DFT results

PtCo2NiGe4 in Pm; DFT (LDA); calculated band-gap energy 0.00 eV
HfTi2C2 in P3m1; LAK; calculated band-gap energy 0.00 eV
CsRbAg6Te4 in C2/m, +0.8% uniaxial strain along [001]; DFT (PBEsol); calculated band-gap energy 1.52 eV
tetragonal B₂Co₉Ge₄ in #121; DFT (PBEsol); calculated band-gap energy 0.00 eV
cubic BiNa₂Rb in #225; M06; calculated band-gap energy 0.80 eV
MoF6 in Pnma, +1.5% uniaxial strain along [001]; evGW0@r2SCAN; calculated band-gap energy 8.21 eV
tetragonal Nb₅Sn₂V in #115, +1.6% biaxial strain parallel to (100); rSCAN; calculated band-gap energy 0.00 eV
tetragonal AlNi₆Se₂ in #107; hybrid DFT (HSE06); calculated band-gap energy 0.00 eV
monoclinic As₂O₈PbTi in #12; DFT (r2SCAN); calculated band-gap energy 2.68 eV
monoclinic Ag₂Al₂S₅Zn in #8; hybrid DFT (HSE06); calculated band-gap energy 2.35 eV
trigonal CsF₆LaZn in #149; DD-r2SCANH; calculated band-gap energy 10.96 eV
monoclinic SSe₂Zn₃ in #6; mTASK; calculated band-gap energy 3.31 eV
tetragonal zirconium titanate in #119; GW (G₀W₀@r2SCAN); calculated band-gap energy 3.91 eV; vs observed: ZrTiO4 (alloy, Pbcn): band gap = 3.65 eV (diffuse reflectance at room temperature)
tetragonal Au₄NbZn₃ in #123; HISS; calculated band-gap energy 0.00 eV
cubic PdPt₇ in #225; DFT (LDA); calculated band-gap energy 0.00 eV
trigonal Mg₆PtRh₂ in #164, under biaxial strain of +2% in the (0001) plane, other dimensions fixed; WC+SOC; calculated band-gap energy 0.00 eV
orthorhombic AsCd₂Cs₄Mg₂Sb₃ in #42, under 1 GPa; PBE0-1/3; calculated band-gap energy 1.96 eV
orthorhombic Ba₂PdRhSn₄ in #38, +3% biaxial strain parallel to (100); AM05; calculated band-gap energy 0.00 eV
rhombohedral Co₃Fe₃Hf₄Mn₂ in #166; hybrid DFT (HSE06); calculated band-gap energy 0.00 eV
orthorhombic copper germanium selenide in #36; BLYP+U; calculated band-gap energy 0.25 eV; vs observed: Cu2GeSe3 (monoclinic): band gap = 0.78 eV
ZnCdSe4 in P21/c; BLYP; calculated band-gap energy 0.58 eV
tetragonal Br₂Cl₄K₂Mn in #139; DD-r2SCANH; calculated band-gap energy 1.89 eV
tetragonal BaRu₂Sb₂ in #139; DFT (r2SCAN); calculated band-gap energy 0.00 eV
GaIn₃Te₄, 2D form; HSE06@PBE; calculated band-gap energy 1.93 eV
monoclinic O₂Sb₂Se₃Sr₂ in #12; DFT (PBEsol); calculated band-gap energy 0.58 eV; vs observed: O2Sb2Se3Sr2 (P21/c): optical gap = 1.72 eV (at an unstated temperature, by diffuse reflectance, on a powder)
monoclinic Cd₂Se₃TeZn₂ in #5, +0.5% biaxial strain parallel to (001); vdW-DF-cx; calculated band-gap energy 0.79 eV
CoO₂Pt delafossite, uniaxial [1-100] strain of -3%; hybrid DFT (HSE06); calculated band-gap energy 0.00 eV; vs observed: unstrained CoO2Pt (delafossite 3R, R-3m): band gap = 0 eV (metallic, no gap)
monoclinic C₄H₄As₈ in #14; DFT (LDA); calculated band-gap energy 0.61 eV
Yb4SiSe3 in Pmmm; hybrid DFT (HSE06); calculated band-gap energy 0.00 eV
CuAuLi8 in I41/a, -1% biaxial strain in the (001) plane; optPBE-vdW; calculated band-gap energy 0.00 eV
triclinic C₂₀H₁₄N₂O₈ in #2, under 4 GPa; HSE06+D3(BJ); calculated band-gap energy 2.57 eV
wurtzite magnesium selenide in #186, uniaxial [11-20] strain of -2.25%, laterally clamped; TASK; calculated band-gap energy 5.16 eV; vs observed: unstrained MgSe (zincblende, F-43m): band gap = 4.0 eV